Calculated properties

Crystal, Space group, Method, Remark, Result, expt.
CrO, No. 131, r²SCAN, -, site magnetic moment (max.) 2.77 μB; magnetization 0.00 T; energy by which FM order is favored over the best competing order -317 meV per magnetic atom, -
Tl3V2Br9, No. 194, r2SCAN+U+rVV10, -, site magnetic moment (max.) 1.81 μB; magnetization 0.00 T; energy by which FM order is favored over the best competing order -1 meV per magnetic atom, -
TaReO2(PO4)2, No. 2, r²SCAN, -, site magnetic moment (max.) 0.84 μB; magnetization 0.00 T; energy by which FM order is favored over the best competing order -2 meV per magnetic atom, -
Mn2CoZnC, No. 123, PBE, -, site magnetic moment (max.) 1.94 μB; magnetization 0.00 T; unsigned degree of spin polarisation at EF 0.0 %; energy by which FM order is favored over the best competing order -17 meV per magnetic atom, -
FeI3, No. 167, r2SCAN+U, -, site magnetic moment (max.) 3.82 μB; magnetization 0.00 T; energy by which FM order is favored over the best competing order -109 meV per magnetic atom, -
MnCrO3(OH), No. 6, r²SCAN, -, site magnetic moment (max.) 2.45 μB; magnetization 0.00 T; energy by which FM order is favored over the best competing order -37 meV per magnetic atom, -
CaLaMn2Ge2, P4mm, PBE, -, site magnetic moment (max.) 3.22 μB; magnetization 0.00 T; unsigned degree of spin polarisation at EF 0.0 %; energy by which FM order is favored over the best competing order -164 meV per magnetic atom, -
Pb2FeTaO6, No. 38, r2SCAN+U, -, site magnetic moment (max.) 3.91 μB; magnetization 0.00 T; energy by which FM order is favored over the best competing order -178 meV per magnetic atom, "Pb2FeTaO6 (alloy, R3m): ordered moment = 3.08 μB (for Fe, 10 K, neutron powder diffraction)"
cubic PbVO3, -, r²SCAN, -, site magnetic moment (max.) 0.87 μB; magnetization 0.20 T; unsigned degree of spin polarisation at EF 100 %; energy by which FM order is favored over the best competing order 13 meV per magnetic atom, -
Cu2Ni3O8, R-3m, r2SCAN+U, the magnetic order is undecided, site magnetic moment (max.) 0.57 μB; magnetization 0.10 T; unsigned degree of spin polarisation at EF 35 %, -
EuIr2P, R-3m, r²SCAN, -, site magnetic moment (max.) 6.74 μB; magnetization 0.00 T; unsigned degree of spin polarisation at EF 0.0 %; energy by which FM order is favored over the best competing order -1 meV per magnetic atom, -
PbU2O4Br4, No. 12, r2SCAN+rVV10, -, site magnetic moment (max.) 0.88 μB; magnetization 0.00 T; energy by which FM order is favored over the best competing order -13 meV per magnetic atom, -